Calculated properties

Formula; Space group; Case; Method; Remark; Result; measured
NbSnSSe3; P3m1; -; rev-vdW-DF2; -; cell volume per atom 22.6 Å^3/atom; -
SnGeO4; Cmmm; -1.2% strain applied along the [010] axis; rigid-ion Morse (force field); -; "total energy per atom referenced to zero strain 2.300 meV atom⁻¹; uniaxial stress (tension positive) -5.856 GPa"; -
rhombohedral vanadium sesquioxide; -; -; SevenNet-l3i5 (machine-learned potential); doubtful: it relaxed to a cell whose proportions differ from the given one's by over 8%; cell volume per atom 10.7 Å^3/atom; volume = 9.91 Å³/atom (diffraction)
Pb2CdSn3Te6; P4/mmm; -1% strain applied along the [110] axis; DFT (PBEsol); -; computed VBM–CBM gap 0.00 eV; -
W2AlC; P63/mmc; at the lattice parameters of V2AlC; MS2; -; density of states within about 0.2 eV of the Fermi energy 0.490 states/eV per atom; -
ZrZn2Al; P4/mmm; -; MACE-MPA-0 (machine-learned potential); -; "C44 89.85 GPa; Poisson's ratio νH in the Hill approximation 0.234; vL (polycrystal) 6.038 km/s; transverse elastic wave velocity in the polycrystal 3.559 km/s; elastic Debye temperature θD 458.4 K"; -
ZrSi2O6; C222; -1% strain applied along the [100] axis; rigid-ion Morse (force field); -; cell volume per atom 17.7 Å^3/atom; -
HfZr2N3; I4/mmm; -; DFT (PBE); -; ρ × λ parallel to the c axis 12.74 10⁻¹⁶ Ω m²; -
YIn4N5; I4/m; -; DFT (PBEsol); -; computed minimum direct band gap 0.615 eV; -
PtAu; P4/mmm; +1% equibiaxial strain in (110); DFT (PBEsol); -; "density of states within about 0.2 eV of the Fermi energy 0.805 states/eV per atom; Fermi-surface average of vF 4.976 10⁵ m/s; total energy per atom referenced to zero strain 1.249 meV atom⁻¹; mean in-plane stress (negative in compression) 1.147 GPa"; -
Heusler LiIrGa2; -; -; DFT (PBEsol); without LO-TO splitting; top zone-centre optical mode 384 1/cm; -
In2GaAs2Sb; P-3m1; (0001) in-plane biaxial strain of -2.4%, no out-of-plane cell relaxation; DFT (PBE); -; "density of states within about 0.2 eV of the Fermi energy 0.459 states/eV per atom; mean in-plane stress (negative in compression) -3.334 GPa"; -
ZrO2 (zirconia); P42/nmc; +1.5% strain applied along the [001] axis; DFT (PBEsol); without LO-TO splitting; top zone-centre optical mode 639 1/cm; unstrained ZrO2 (tetragonal, P42/nmc): highest zone-centre phonon = 648 cm⁻¹ (powder, Raman spectroscopy)
trigonal Se; P3221; -; PBE+D3(BJ); -; effective mass of electrons 0.09 mₑ; -
Sc3InN4; Cmmm; -; hybrid DFT (HSE06); -; computed VBM–CBM gap 1.88 eV; -
MnCoNi6; P4/mmm; +1.6% biaxial strain in the (001) plane; AM05; -; "DOS at the Fermi level 1.188 states/eV per atom; spin polarization P close to the Fermi level -62.87 %; largest local spin magnetic moment μ_spin 3.106 μ_B"; -